Compound, Space group, Case, observed, Theory, Remark, Result
trigonal AgIn intermetallic, "P3m1, trigonal", +0.8% uniaxial strain along [0001], -, PBEsol, -, Fermi velocity averaged over the Fermi surface 9.388 10⁵ m/s; elastic strain energy 0.374 meV atom⁻¹; uniaxial stress σ (positive in tension) 0.567 GPa
B2 PtHf, "Pm-3m, cubic", -, a = 3.362 Å (CsCl type), PBEsol, -, theoretical density 17.34 g cm⁻³; mean nearest-neighbor separation 2.854 Å; unit-cell edge length a 3.295 Å; avg. NN distance at the Hf site (8 neighbors) 2.854 Å
cubic Au2Pb intermetallic, "Fd-3m, cubic", -, "Au2Pb (low-temperature primitive orthorhombic, Pbcn): Debye temperature 133 K (calorimetric, low-temperature heat capacity)", PET-MAD-S 1.6 (machine-learned potential), -, isotropic aggregate VP 2.615 km s⁻¹; vt (polycrystal) 0.896 km s⁻¹; elastic-constant Debye temperature TD 108.5 K
rhombohedral yttrium scandium indium nitride (Y2ScInN4), "R3m, rhombohedral", -, -, PBEsol, -, direction-averaged hole mass mh (harmonic mean) 0.422 mₑ
tetragonal tantalum niobium tungsten carbide (TaNbWC3), "I4mm, tetragonal", -, -, PET-OMat-S (machine-learned potential), -, frequency of the lowest Γ-point optical mode (negative values denote imaginary frequencies) 93.33 cm⁻¹
trigonal Mo2W2S3Se5, "P3m1, trigonal", -, -, rSCAN, -, direction-averaged hole mass mh (harmonic mean) 0.969 mₑ
hexagonal Laves phase Fe2Nb, -, -, -, PET-OMat-S (machine-learned potential), -, average volume per atom 13.1 Å³ per atom
chalcopyrite MgSiN2, I-42d, -1.2% biaxial strain in the (001) plane, -, PBEsol, -, average volume per atom 10.6 Å³ per atom
rhombohedral magnesium indium aluminum oxide (MgInAlO4), "R3m, rhombohedral", -1% uniaxial strain along [1-100], -, PBE, -, elastic strain energy 0.598 meV atom⁻¹; uniaxial stress σ (positive in tension) -1.647 GPa
ZnCdAl4O8, F-43m, -, -, PBE, -, calculated Eg^dir 3.273 eV
trigonal CoMnNi intermetallic, "P3m1, trigonal", on the lattice of CoPtNi, -, LDA, -, calculated Eg 0.00 eV
cubic potassium sodium vanadium fluoride (KNaVF6), "F-43m, cubic", -2% biaxial strain in the (001) plane, -, MACE-MPA-0 (machine-learned potential), -, average volume per atom 16.4 Å³ per atom
Ga4Sb3Bi, Cc, -, -, r2SCAN+D4, doubtful: it includes the strain energy of another functional's geometry, E − E(Pm ordering) 0.303 meV atom⁻¹
monoclinic Al3B5N4As4, "Cm, monoclinic", on the lattice of Al3B5N4P4, -, r²SCAN, -, calculated Eg 0.00 eV
WMoSi4, P2, "+3% biaxial strain in the (001) plane, other dimensions held", -, LDA, doubtful: it includes the strain energy of another functional's geometry, elastic strain energy 49.80 meV atom⁻¹
cubic magnesium silicide (Mg2Si), "Fm-3m, cubic", -, Debye temperature 450 K (300 K), PET-OMat-S (machine-learned potential), -, isotropic aggregate VP 7.869 km s⁻¹; vt (polycrystal) 4.818 km s⁻¹; elastic-constant Debye temperature TD 569.5 K
tetragonal strontium titanium tantalum oxide (Sr2TiTaO6), "P4/mmm, tetragonal", -, -, SCAN, -, density of states N(E) averaged over approximately EF ± 0.2 eV 0.204 states/eV per atom
tetragonal calcium palladium cobalt arsenide (CaPdCoAs2), "I-4m2, tetragonal", -, -, PBE, -, density of states N(E) averaged over approximately EF ± 0.4 eV 0.640 states/eV per atom; largest single-site spin moment (m_max) 1.208 Bohr magnetons
rhombohedral SbCo2GaO6, "R3, rhombohedral", -, -, PBE+U, -, ΔHf -1.75 eV/atom
VMoO5, Amm2, -, -, LAK, doubtful: it includes the strain energy of another functional's geometry, ΔHf -2.33 eV/atom
monoclinic cesium strontium iodide (CsSrI3), "Cm, monoclinic", -, -, PBEsol, -, me* 0.33 mₑ
trigonal potassium palladium carbide (K2PdC2), "P-3m1, trigonal", +2.4% uniaxial strain along [0001], -, PET-MAD-S 1.6 (machine-learned potential), -, average volume per atom 24.1 Å³ per atom
monoclinic iron cobalt nickel boride (Fe2CoNiB4), "Pm, monoclinic", -0.5% biaxial strain in the (100) plane, -, PBEsol, -, largest Co–ligand distance in the first coordination shell 2.136 Å; strain perpendicular to the (100) plane 0.439 %
tetragonal zinc tin oxide (ZnSnO2), "P4/nmm, tetragonal", -, -, LDA, -, average volume per atom 13.5 Å³ per atom